Computed values

Ag_Cu in Cu2CaO3 in Pmmn (1 in 16) was studied in HISS (remark: doubtful: the cell isn't fully relaxed), where its density of states within about 0.4 eV of the Fermi level equals 0.086 states/eV per atom. V_Si^0 (12-fold site) in MoTi2C2Si in P3m1 (48-atom cell) was studied in HSE06, where its density of states within about 0.4 eV of the Fermi level equals 0.333 states/eV per atom. MnGaGe in P4/nmm was studied in r2SCAN+rVV10, where its density of states within about 0.4 eV of the Fermi level equals 0.443 states/eV per atom, its spin polarisation near the Fermi level equals -23.58 % and its largest spin moment on one atom equals 3.415 μB. Experiment gives it an ordered moment of 1.66 μB (Cu2Sb type, for Mn, M(I) site). Al3Pt12W in P4/mmm was studied in r2SCAN, where its density of states within about 0.4 eV of the Fermi level equals 0.489 states/eV per atom. Within r2SCAN+SOC, Sr substituting for Ba in BaPt2Ga2 in I4/mmm (1 in 5) is found to have a density of states within about 0.4 eV of the Fermi level of 0.494 states/eV per atom. Within HSE06, a neutral Al vacancy (next to 4 Al, 9 Co and 1 Cu) in Co3CuAl2 in P4mm (24-atom cell) is found to have a density of states within about 0.4 eV of the Fermi level of 0.256 states/eV per atom, a spin polarisation near the Fermi level of -9.30 %, a net spin moment of the cell of 20.59 μB and a largest spin moment on one atom of 1.967 μB. TaMo2C2 in P4/mbm was studied in HSE06, where its density of states within about 0.4 eV of the Fermi level equals 0.451 states/eV per atom. Within r2SCAN, V_Zr^0 (site 1 of 2) in ordered Hf0.5Zr0.5C in P-3m1 (36-atom cell) is found to have a density of states within about 0.4 eV of the Fermi level of 0.285 states/eV per atom. Within PBEsol, Pd_Y^0 (site 1 of 2) in Sn2InPd2RhY3 in Cm (27-atom cell) is found to have a density of states within about 0.4 eV of the Fermi level of 0.559 states/eV per atom. Cd substituting for Zn (site 1 of 2) in CrZn6 in I4/mmm (1 in 24) was studied in vdW-DF-cx, where its density of states within about 0.4 eV of the Fermi level equals 0.438 states/eV per atom, its spin polarisation near the Fermi level equals -9.21 %, its net spin moment of the cell equals 0.672 μB and its largest spin moment on one atom equals 1.752 μB. A neutral Mg vacancy in BaMg2AgIn in I4mm (45-atom cell) was studied in HSE06, where its density of states within about 0.4 eV of the Fermi level equals 0.605 states/eV per atom. Within PBEsol, AlCo5NbTi in Pmm2 is found to have a density of states within about 0.4 eV of the Fermi level of 0.879 states/eV per atom. A neutral Mn vacancy (10-fold site) in YMn8Fe4 in I4/mmm (26-atom cell) was studied in r2SCAN, where its density of states within about 0.4 eV of the Fermi level equals 0.920 states/eV per atom, its spin polarisation near the Fermi level equals -49.95 %, its net spin moment of the cell equals 72.9 μB and its largest spin moment on one atom equals 3.821 μB. Within HSE06, Cu4Pb3BaTe8 in I4mm is found to have a density of states within about 0.4 eV of the Fermi level of 0.151 states/eV per atom. Within HSE06, MgV2O4 in Imma is found to have a density of states within about 0.4 eV of the Fermi level of 0.000 states/eV per atom and a largest spin moment on one atom of 1.712 μB. In the lab, MgV2O4 (tetragonally distorted spinel, I-4m2) shows an ordered moment of 0.47 μB (for V, neutron diffraction). V_Mg^0 (site 3 of 4) in Y2Mg3 in P4/mmm (40-atom cell) was studied in OFR2, where its density of states within about 0.4 eV of the Fermi level equals 0.885 states/eV per atom. V_Si^0 (site 4 of 4) in NiCo3Si8 in C2/m (36-atom cell) was studied in r2SCAN, where its density of states within about 0.4 eV of the Fermi level equals 0.275 states/eV per atom. Within HSE06, Br_Te (site 1 of 4) in MoTaSe2Te2 in P3m1 (1 in 12) is found to have a density of states within about 0.4 eV of the Fermi level of 0.297 states/eV per atom and a spin polarisation near the Fermi level of -10.74 %. Within HSE06, O_i^0 in IrBa8O2 in P-1 (33-atom cell) (remark: doubtful: the average over energy may be far from the value at the Fermi level itself, and can even change the other way) is found to have a density of states within about 0.4 eV of the Fermi level of 0.668 states/eV per atom. Within r2SCAN, Au12Zn3Cu in Im-3m is found to have a density of states within about 0.4 eV of the Fermi level of 0.312 states/eV per atom and an energy of mixing from Au3Cu and Au3Zn in the Pm-3m structure of -1.655 meV/atom. Ti5Sn3 in P63/mcm was studied in HSE03, where its density of states within about 0.4 eV of the Fermi level equals 0.597 states/eV per atom. Within PBEsol, BiSnTi4N2 in P-6m2 is found to have a density of states within about 0.4 eV of the Fermi level of 0.588 states/eV per atom. Within r2SCAN+rVV10, a neutral V-on-Mn antisite in TiV2Mn in Immm (36-atom cell) is found to have a density of states within about 0.4 eV of the Fermi level of 1.020 states/eV per atom. Ag_Cu in Cu2CaSi in P63/mmc (1 in 16) was studied in PBEsol (remark: doubtful), where its density of states within about 0.4 eV of the Fermi level equals 0.349 states/eV per atom. Within r2SCAN, Sr substituting for Nb in D022 NbPd3 in I4/mmm (1 in 9) is found to have a density of states within about 0.4 eV of the Fermi level of 0.453 states/eV per atom. 1T-NbTe2 in P-3m1 was studied in HSE06+D3(BJ), where its density of states within about 0.4 eV of the Fermi level equals 0.481 states/eV per atom. GaTa4C3 in P63/mmc was studied in HSEsol, where its density of states within about 0.4 eV of the Fermi level equals 0.254 states/eV per atom. Within r2SCAN, S substituting for P in rock-salt ScP in Fm-3m (1 in 27) is found to have a density of states within about 0.4 eV of the Fermi level of 0.116 states/eV per atom. NbAgSeS2 in Cmc21 was studied in SG4, where its density of states within about 0.4 eV of the Fermi level equals 0.140 states/eV per atom. Within MVS, V_Ni^0 (4-fold site) in Ni3PtSr2Sb4 in P-4m2 (30-atom cell) is found to have a density of states within about 0.4 eV of the Fermi level of 0.516 states/eV per atom. Mn_Mo (site 2 of 3) in Mo6NbTi in P4/mmm (1 in 24) was studied in r2SCAN, where its density of states within about 0.4 eV of the Fermi level equals 0.632 states/eV per atom. Within PBEsol, Pd_Rh in AgRhMg5 in P4/mmm (1 in 4) is found to have a density of states within about 0.4 eV of the Fermi level of 0.416 states/eV per atom.